DFT results

HfW2S2Se4 (P3m1) by rVV10 -> elastic constant C33 50.38 GPa, elastic constant C44 15.35 GPa, Poisson's ratio (Hill average) 0.231
TiPd2 (I4/mmm) by vdW-DF2 -> lowest optical phonon at the zone centre (negative if imaginary) 114.4 cm⁻¹
NbTi3Sb2P2 (#156) by DFT-LDA (remark: doubtful: it includes the strain energy of another functional's geometry) -> formation energy -0.9 eV/atom
Cu2SnSb (R3m) by DFT (PBEsol) -> volume 19 Å³/atom
TlCu4S3 (P4/mmm) by DFT (PBEsol) -> volume 17 Å³/atom
scheelite hafnium germanate by r²SCAN+D3(BJ)+SOC -> calculated smallest direct gap 5.132 eV
zinc germanium nitride (#166) by GLLB-SC -> calculated smallest direct gap 2.101 eV; vs experiment: ZnGeN2 (Pna21): band gap = 3.3 eV (approximate value)
η-AuSn4 (Ccce), +1.5% uniaxial strain along [100] by hybrid DFT (HSE06) -> volume 26 Å³/atom; vs experiment: unstrained AuSn4 (Aea2): volume = 24.84 Å³/atom (diffraction)